Calculated properties

| crystal | space group | system | functional | remark | result | lab value |
|---|---|---|---|---|---|---|
| C$_{13}$H$_{11}$Br$_{2}$N$_{2}$Sb | Cm | at 4 GPa | PET-MAD-S 1.6 (machine-learned potential) | - | mean atomic volume 10.2 Å³ per atom | C13H11Br2N2Sb (Cm) at ambient pressure: volume = 12.23 Å³/atom (120 K, diffraction) |
| ordered Ge$_{0.75}$Si$_{0.25}$ | P2$_{1}$/m | under biaxial strain of +2% in the (001) plane | CHGNet 0.3.0 (machine-learned potential) | without LO-TO splitting | highest phonon wavenumber at q = 0 (without LO–TO splitting) 362 cm^-1 | - |
| Ca2 N1 Sb1 Zn1 | P2$_{1}$/m | under biaxial strain of +0.5% in the (100) plane | HSE | - | maximum first-shell Sb–neighbour separation r$_{max}$ 2.577 Å; strain component in the direction normal to (100) -0.341 % | - |
| ordered TiW$_{0.5}$Mo$_{0.5}$Co$_{4}$ | P3m1 | +1.8% shear deformation between [0001] and [1$\bar{1}$00] | r²SCAN | doubtful | net magnetization 0.96 Bohr magnetons per atom | - |
| Zn2InSb2 | I4/mmm | +1.2% biaxial strain in the (110) plane | GGA-PBEsol | - | density of states N(E) averaged over approximately E$_{F}$ ± 0.2 eV 0.342 states/eV per atom; E$_{strain}$ 0.803 meV/atom; mean in-plane stress σ$_{∥}$ (positive = tensile) 0.396 GPa | - |
| Y$_{2}$Mo$_{2}$O$_{7}$ pyrochlore | - | at 10 GPa | GGA-PBEsol | - | mean atomic volume 11.6 Å³ per atom | Y2Mo2O7 (Fd-3m) at ambient pressure: volume = 12.17 Å³/atom (diffraction) |
| Ag4 Sc5 Zn1 | P4/mmm | -4.5% strain applied along the [110] axis | MS-PBEl | - | density of states N(E) averaged over approximately E$_{F}$ ± 0.2 eV 0.703 states/eV per atom | - |
| Hf3TaAl2C2 | P3m1 | - | r²SCAN | - | unit-cell edge length a 3.202 Å; c 14.27 Å; ρ 10.41 g/cc; mean nearest-neighbour (NN) spacing 2.407 Å | - |
| ordered Ti$_{0.75}$Hf$_{0.25}$C | Cmmm | under biaxial strain of -2% in the (001) plane | DFT-LDA | - | calculated band-gap energy 0.00 eV | - |
| Ni1 Pd1 Pt10 | Cm | - | GGA-PBEsol | - | density of states N(E) averaged over approximately E$_{F}$ ± 0.4 eV 1.618 states/eV per atom; DOS spin polarization near E$_{F}$ -13.42 %; max. atomic spin moment m$_{s}$ 0.851 μB | - |
| ordered Cs$_{0.25}$Rb$_{0.75}$GdTe$_{2}$ | R$\bar{3}$m | - | TASK | - | net magnetization 1.75 Bohr magnetons per atom | - |
| Ca2CdSeO6 | Fm-3m | - | HSE | - | formation energy from the elements -1.66 eV/atom | - |